Formula; Space group; Case; Theory; Remark; Result; experiment
tetragonal MnPtNi6; P4/mmm; uniaxial [110] strain of +2%, laterally clamped; GGA-PBEsol; -; "density of states within about 0.2 eV of the Fermi level 1.563 states/eV per atom; spin polarisation near the Fermi level -36.60 %; largest spin moment on one atom 3.177 μB; energy relative to the unstrained cell 4.859 meV/atom; uniaxial stress, positive in tension 6.755 GPa"; -
hexagonal TaVCo6; P-6m2; at p = 4 GPa; SevenNet-l3i5 (machine-learned potential); -; volume 11.3 Å³/atom; -
cubic lead(II) titanate; Pm-3m; -; PW91; -; volume 12.5 Å³/atom; PbTiO3 (P4mm): volume 12.62 Å³/atom (298 K, diffraction)
trigonal YGa2N3; P3m1; -; PET-MAD-S 1.6+D3(BJ) (machine-learned potential); -; volume 13.4 Å³/atom; -
tetragonal Pd3Ni3Zn2N2; P4mm; -; GGA-PBE; -; volume 12.5 Å³/atom; -
indium(II) sulfide (InS); -; isolated sheet, +1.5% in-plane uniaxial strain perpendicular to the shortest lattice vector; PBE+SOC; -; computed band gap 2.03 eV; -
Ta3Mn5B2; P4/mbm; -; GGA-PBE; -; largest spin moment on one atom 0.920 μB; -
CaAl2Si2-type BaMg2As2; P-3m1; -; GGA-PBE; -; computed smallest direct gap 1.404 eV; -
monoclinic TaNbO5; Pm; (010) biaxial strain, ε = +1%; GGA-PBE; doubtful; mean electron effective mass 0.73 m_e; -
monoclinic Cu2GaAlO4; Pc; -; GGA-PBEsol; -; mean distance from the Cu site to its 4 nearest neighbours 2.144 Å; -
vanadium(IV) selenide (VSe2); -; isolated sheet; GGA-PBE; -; "density of states within about 0.2 eV of the Fermi level 0.477 states/eV per atom; spin polarisation near the Fermi level -9.93 %; mean in-plane Young's modulus of the sheet 65.78 N/m; largest spin moment on one atom 0.726 μB"; -
orthorhombic Y2AlSi2; Immm; uniaxial [010] strain of +4.5%, laterally clamped; DFT-LDA; -; density of states within about 0.2 eV of the Fermi level 0.495 states/eV per atom; -
orthorhombic VRuO4; Cmmm; uniaxial [001] strain of +2.4%, laterally clamped; r2SCAN meta-GGA; doubtful: it includes the strain energy of another functional's geometry; energy relative to the unstrained cell 12.94 meV/atom; -
TaSbSe5; Pm; at 1 GPa; PBE+D3(BJ); -; computed band gap 0.00 eV; -
trigonal LiCrAsBr; P3m1; -; GGA-PBE; -; net magnetic moment 0.75 μB/atom; -
cubic Zn2Ta2O7; Fd-3m; -; r2SCAN0; -; computed smallest direct gap 4.786 eV; -